Calculated properties

Zn3V2O8 in C2/m; DFT-HSE06; calculated minimum direct energy gap 4.629 eV [experiment: Zn3V2O8 (Cmce): band gap = 2.96 eV (powder, UV-vis absorption edge with integrating sphere)]
ErZrCo2 in Fm-3m; OFR2; D(E) averaged from about 0.2 eV below to about 0.2 eV above E_F 0.562 states/eV per atom; mean carrier speed at the Fermi energy 3.728 10⁵ m/s; spin polarization around the Fermi energy 8.81 %; largest local spin magnetic moment μ_spin 2.642 μ_B